| crystal | lab value | method | formation energy [eV per atom] |
|---|---|---|---|
| β-GeS2 | formation enthalpy = -125 kJ/mol, or -0.431 eV per atom (at 298 K, by fluorine bomb calorimetry) | SCAN | -0.38 |